Simulation summary

crystal & space group & functional & formation energy [eV/atom] & experimental value \\
\hline
yttrium vanadate & I4$_{1}$/amd & vdW-DF2 & -3.40 & - \\
molybdenum(II) iodide & Cmce & GGA-PBEsol & -0.40 & formation enthalpy = -105 kJ/mol, or -0.363 eV/atom \\
caesium tetrachlorocuprate & Pnma & SCAN & -1.68 & - \\
USi2 & I41/amd & rev-vdW-DF2 & -0.30 & formation enthalpy = -129.7 kJ/mol (tetragonal, 298 K) \\
CaMg2 & P63/mmc & revTPSS & -0.12 & formation enthalpy = -40.2 kJ/mol, or -0.139 eV/atom (Laves phase, 298 K, Sn solution calorimetry) \\
KInSe$_{2}$ & C2/c & B3LYP & -1.10 & - \\
Zr$_{5}$Pb$_{3}$ & P6$_{3}$/mcm & revPBE & -0.23 & formation enthalpy = -404 kJ/mol, or -0.524 eV per atom (give or take 0.032, by direct synthesis calorimetry) \\
ZrIrSn & P-62c & r2SCAN+D3 & -0.86 & - \\
iron dibromide & P-3m1 & optB88-vdW & -0.46 & formation enthalpy = -249.8 kJ/mol (298 K) \\
cobalt diphosphide & P2$_{1}$/c & rev-vdW-DF2 & -0.60 & - \\
TiMn$_{2}$ Laves phase & - & SCAN & -0.15 & formation enthalpy = -86.75 kJ/mol (298 K, drop calorimetry) \\
Pb$_{2}$MnO$_{4}$ & P-42$_{1}$c & BEEF-vdW & -1.42 & - \\
SrSeO4 & P21/c & optB88-vdW & -1.85 & formation enthalpy = -1143 kJ/mol, or -1.974 eV/atom (298 K) \\
L12 uranium trialuminide & - & vdW-DF-cx & -0.09 & formation enthalpy = -105.5 kJ/mol, or -0.2734 eV/atom (cubic, 298 K) \\
Bi$_{2}$Hg$_{3}$S$_{2}$Cl$_{8}$ & C2/m & HSEsol & -0.81 & - \\
CsErZnTe$_{3}$ & Cmcm & optB88-vdW & -1.14 & - \\